DFT results

crystal  symmetry  case  measured  method  remark  result
TiNbMoAl  P4mm  +1.8% shear strain between [001] and [110]  -  DFT (PBEsol)  without LO-TO splitting  highest-frequency Γ mode without LO–TO splitting 315 cm-1
TiSnS$_2$Se$_2$  Pm  external pressure of 2 GPa  -  r2SCAN+D3(BJ)  without LO-TO splitting  highest-frequency Γ mode without LO–TO splitting 340 cm-1
AlB$_4$N$_5$  I$\bar{4}$  -  -  BEEF-vdW  -  elastic tensor component C$_{13}$ 180.6 GPa; elastic tensor component C$_{33}$ 602.4 GPa; elastic tensor component C$_{44}$ 320.5 GPa; Poisson's ratio (Voigt–Reuss–Hill average) 0.171; Vickers hardness (empirical model) 40.22 GPa; longitudinal sound speed in the polycrystalline material 13.99 km s⁻¹
calcium molybdate  I4$_1$/amd  -  CaMoO4 (I41/a): volume = 12.98 Å³/atom (diffraction)  DFT (PBEsol)  -  mean atomic volume 14.8 Å3/atom
2H delafossite YCuO$_2$  -  (0001) biaxial strain, ε = -0.5%  unstrained YCuO2 (phase not stated): optical gap = 3.5 eV  DD-PBE0  -  calculated band gap 4.40 eV
strontium manganese arsenide SrMn$_2$As$_2$  I4/mmm  external pressure of 0.5 GPa  -  r2SCAN+rVV10  -  calculated minimum direct energy gap 0.865 eV
CsNaPH  P3m1  at 2 GPa  -  PBEsol+D4  without LO-TO splitting  highest-frequency Γ mode without LO–TO splitting 2148 cm-1
gold tin bismuth antimonide Au$_6$Sn$_2$Bi$_3$Sb  Amm2  -  -  r2SCAN meta-GGA  -  density of states N(E) averaged over approximately E$_F$ ± 0.4 eV 0.432 states/eV per atom; ω$_{max}$(Γ) of the simulation cell 132.5 cm-1; mixing energy relative to Au$_3$SnSb$_2$ and Au$_3$SnBi$_2$ in the I4/mmm structure 2.384 meV atom⁻¹
magnesium cadmium tin phosphide MgCdSn$_2$P$_4$  I$\bar{4}$  -  -  DFT (PBEsol)  -  mean atomic volume 24.9 Å3/atom
Sr4Sb2O  I4mm  -  -  SevenNet-0+D3(BJ) (machine-learned potential)  doubtful  formation enthalpy -1.65 eV/atom
NaLi$_2$VS$_2$Se$_2$  Cmm2  -  -  PBEsol+DMFT  -  calculated band gap 1.70 eV
Hf$_4$N$_2$AsTe  P$\bar{6}$m2  -  -  r2SCAN+D3(BJ)  -  calculated band gap 0.00 eV
Pb4SbSe2Br  I4/mmm  -  -  r2SCAN+rVV10  doubtful: it includes the strain energy of another functional's geometry  formation enthalpy -0.53 eV/atom
Mg2Y3Sc  P4/mmm  -  -  MS-PBEl  -  density of states N(E) averaged over approximately E$_F$ ± 0.2 eV 1.404 states/eV per atom
intermetallic Sr$_2$Ga$_3$Al  Cm  -  -  DFT (PBEsol)  -  formation enthalpy -0.46 eV/atom
molybdenum vanadium carbide MoV$_2$C$_2$  R$\bar{3}$m  -  -  r2SCAN+rVV10+SOC  -  mean atomic volume 10.7 Å3/atom
Al$_4$P$_3$As  Pmm2  -  -  PET-OMat-S (machine-learned potential)  -  bulk modulus B 79 GPa
CuBC4N4  P-43m  +2.4% biaxial strain in the (111) plane  -  r2SCAN+D3(BJ)  -  strain energy per atom 3.151 meV atom⁻¹; average of the two in-plane principal stresses (tension taken as positive) 1.502 GPa
sodium indium gallium oxide Na$_3$In$_2$GaO$_6$  P$\bar{3}$1m  ε_[0001] = +1%, uniaxial  -  DFT (PBEsol)  -  mean atomic volume 12.1 Å3/atom
Al$_3$As$_2$Sb  Imm2  (010) biaxial strain, ε = +1.5%  -  PET-OMat-S (machine-learned potential)  -  isotropic average of the lattice thermal conductivity tensor at 300 K 33.57 W/mK; average κ$_L$ at 300 K (isotopically pure) 34.12 W/mK
Mg$_2$SnGeAs$_2$P$_2$  C2  -  -  DFT-LDA  -  effective mass of electrons 0.09 m_e
Ga4Al2N4SbP  Cm  -  -  r2SCAN meta-GGA  -  mean atomic volume 14.6 Å3/atom
TlCu2InCl6  R-3  -  -  SCAN  doubtful  hole conductivity effective mass (directional harmonic mean) 5.581 m_e
Ti$_2$Si$_3$C$_5$  P3m1  with the lattice vectors of W$_2$Si$_3$C$_5$  -  HSE06 hybrid DFT  -  calculated band gap 1.08 eV